{"compound": "Ta2AsP", "space_group": "Pmm2", "method": "DFT-r2SCAN", "calculated energy band gap [eV]": 0.00}
{"compound": "Al3Ga3P5As", "space_group": "Pmm2", "method": "LAK", "calculated energy band gap [eV]": 2.11}
{"compound": "germanium carbide (GeC)", "space_group": "R-3m", "method": "PBE0@PBE", "calculated energy band gap [eV]": 1.69}
{"compound": "Hg2STe", "space_group": "P3m1", "system": "-0.5% biaxial strain in the (0001) plane", "method": "DFT-HSE06", "calculated energy band gap [eV]": 0.00}
{"compound": "LaYO3", "space_group": "P3m1", "method": "LDA (VWN)", "calculated energy band gap [eV]": 3.96}
{"compound": "ZrPbO2Se", "space_group": "P4/mmm", "method": "DFT-PBE", "calculated energy band gap [eV]": 1.01}
{"compound": "ZrSi4C5", "space_group": "R3m", "method": "DFT-PBEsol", "calculated energy band gap [eV]": 0.95}
{"compound": "Al4NiCoIr2", "space_group": "P4/mmm", "method": "DFT-PBEsol", "calculated energy band gap [eV]": 0.00}
{"compound": "NbSTe", "space_group": "R3m", "method": "optB88-vdW", "calculated energy band gap [eV]": 0.00}
{"compound": "TaNbTe5", "space_group": "Pm", "system": "at 8 GPa", "method": "DFT-PBE", "calculated energy band gap [eV]": 0.00}
{"compound": "HGaO2", "space_group": "Pnnm", "method": "DFT (LDA)", "calculated energy band gap [eV]": 3.54, "expt.": "HGaO2 (Pnma): band gap 4.9 eV (nanostructure, UV-vis absorption)"}
{"compound": "Zr2S3Se", "space_group": "P3m1", "system": "on the lattice of Sn2S3Se", "method": "B3LYP", "calculated energy band gap [eV]": 1.81}
{"compound": "CsCl-type cesium bromide", "space_group": "Pm-3m", "system": "at 6 GPa", "method": "HSE06@PBE", "calculated energy band gap [eV]": 5.64, "expt.": "CsBr (Pm-3m) at ambient pressure: band gap 7.3 eV"}
{"compound": "ZrO2", "space_group": "Pca21", "system": "+1.6% uniaxial strain along [001], other dimensions held", "method": "DFT-PBE", "calculated energy band gap [eV]": 3.79, "expt.": "unstrained ZrO2 (phase not stated): band gap 5.8 eV"}
{"compound": "MoCrB2", "space_group": "I41md", "method": "DFT-PBE", "calculated energy band gap [eV]": 0.00}
{"compound": "Tl2TeCl6", "space_group": "Fm-3m", "method": "GW (G0W0@PBE)", "calculated energy band gap [eV]": 3.32}
{"compound": "W2N", "space_group": "P-31m", "system": "-2% biaxial strain in the (0001) plane", "method": "optB88-vdW", "calculated energy band gap [eV]": 0.00}
{"compound": "Cd2ZnS3", "space_group": "C2", "system": "+2% biaxial strain in the (001) plane", "method": "HSE06@PBE", "calculated energy band gap [eV]": 2.21}
{"compound": "tetranickel nitride (Ni4N)", "space_group": "Pm-3m", "system": "+0.5% biaxial strain in the (110) plane", "method": "DFT-PBE", "calculated energy band gap [eV]": 0.00}
{"compound": "TaInSe4", "space_group": "P-6m2", "method": "r2SCAN+rVV10", "calculated energy band gap [eV]": 0.00}
{"compound": "Ti2N2O", "space_group": "Cmc21", "system": "+2% uniaxial strain along [100]", "method": "HSE03", "calculated energy band gap [eV]": 3.01}
{"compound": "Ga3InTe4", "space_group": "P3m1", "method": "DFT (LDA)", "calculated energy band gap [eV]": 0.29}
{"compound": "Cr3P", "space_group": "I-4", "system": "+1% biaxial strain in the (001) plane", "method": "DFT-PBE", "remark": "doubtful", "calculated energy band gap [eV]": 0.00}
{"compound": "TiSSe", "space_group": "P3m1", "system": "on the lattice of HfSSe", "method": "rev-vdW-DF2", "calculated energy band gap [eV]": 0.17}